First-principles data

At the DFT-r2SCAN level, AlPbP (space group R3m) shows a volume of 25.8 Å³ per atom. Experimentally, SrSn (Cmcm) has a volume of 34.25 Å³/atom (diffraction). According to DFT-PBEsol, orthorhombic SrSn (space group No. 63) has a volume of 33.6 Å³ per atom. According to vdW-DF-C09, monoclinic Na₂LiLu₃S₆ (space group No. 12) has a volume of 20.5 Å³ per atom. In experiments on AlSb (F-43m), the volume is 28.86 Å³/atom (diffraction). According to PET-OMAD-S (machine-learned potential), AlSb (space group F-43m) has a volume of 29.1 Å³ per atom. According to DFT-r2SCAN, Cs4Au2PBi (space group Amm2) has a volume of 40.0 Å³ per atom. At the DFT-HSE06 level, Sc2CoIn (space group P4/mmm) (-0.5% biaxial strain in the (100) plane) shows a volume of 19.4 Å³ per atom. At the DFT-PBEsol level, monoclinic MgHgSe₂ (space group No. 12) shows a volume of 24.1 Å³ per atom. According to vdW-DF-cx, Y2O2BrI (space group P4mm) has a volume of 21.4 Å³ per atom. According to DFT (LDA), ScIn2AlO6 (space group C2/m) has a volume of 10.7 Å³ per atom. According to DFT (LDA), Sn3NO4F3 (space group R3) (at 10 GPa) has a volume of 12.4 Å³ per atom. At the DFT-HSE06 level, trigonal Ti₃TaGa₂N₂ (space group No. 156) shows a volume of 13.0 Å³ per atom. At the MS1 level, chalcopyrite MgSnAs₂ shows a volume of 28.0 Å³ per atom. According to r2SCAN+D3(BJ), trigonal GeGaSbSe (space group No. 156) has a volume of 27.3 Å³ per atom. At the HSE06+D3 level, hexagonal GaBNAs (space group No. 187) ((0001) biaxial strain, ε = -1%) shows a volume of 16.4 Å³ per atom. At the DFT-PBEsol level, orthorhombic Al₂Co₃RhNi₂ (space group No. 69) shows a volume of 11.5 Å³ per atom. According to DFT-HSE06, Cd2HgZnSe4 (space group Cm) (+0.8% biaxial strain in the (001) plane) has a volume of 27.7 Å³ per atom. At the DFT-PBEsol level, SnSi7 (space group Cm) (+0.8% biaxial strain in the (001) plane) shows a volume of 21.8 Å³ per atom. At the Hartree-Fock level, orthorhombic K₂AuBi (space group No. 63) shows a volume of 40.9 Å³ per atom. According to DFT-HSE06, monoclinic Ca₂Cu₂Ge₂C (space group No. 12) has a volume of 17.7 Å³ per atom. Experiment gives KSnAs (P63mc) a volume of 31.21 Å³/atom (diffraction). At the MACE-MPA-0 (machine-learned potential) level, KSnAs (space group R3m) shows a volume of 31.5 Å³ per atom. According to r2SCAN+D3(BJ), trigonal InGa₅P₃Sb₃ (space group No. 156) ((112̄0) biaxial strain, ε = -2%) has a volume of 24.3 Å³ per atom. At the DFT-r2SCAN level, B5NAs4 (space group Imm2) shows a volume of 12.0 Å³ per atom. According to MACE-MPA-0 (machine-learned potential), monoclinic Ta₂V₂CN₃ (space group No. 6) has a volume of 10.1 Å³ per atom. In the lab, unstrained TeO3 (R-3c) shows a volume of 11.35 Å³/atom (diffraction). At the TM level, beta-tellurium trioxide ((0001) biaxial strain, ε = -2%) shows a volume of 11.1 Å³ per atom. According to DFT-PBEsol, monoclinic KRbLaYTe₄ (space group No. 10) ((001) biaxial strain, ε = +1.6%) has a volume of 37.7 Å³ per atom. Measurements on C2H2O4 (P21/c) at ambient pressure find a volume of 9.70 Å³/atom (228 K, diffraction). According to HSE06+D3(BJ), monoclinic oxalic acid (C₂H₂O₄) (space group No. 14) (at p = 3 GPa) has a volume of 8.4 Å³ per atom. According to r2SCAN+rVV10, cubic TaNi₂Al (space group No. 225) ((001) biaxial strain, ε = -0.5%) has a volume of 13.0 Å³ per atom. At the MACE-MPA-0 (machine-learned potential) level, cubic Hf₃TaP (space group No. 221) shows a volume of 21.4 Å³ per atom. At the HISS level, monoclinic Th₄SiGe₃Se₄ (space group No. 12) shows a volume of 23.8 Å³ per atom. According to OFR2, cubic Ru₇Rh (space group No. 225) has a volume of 13.5 Å³ per atom. At the DFT-HSE06 level, rhombohedral Ge₅SSe₃Te (space group No. 160) shows a volume of 23.6 Å³ per atom. At the DFT-r2SCAN level, CdY2Ag (space group Fm-3m) shows a volume of 25.0 Å³ per atom.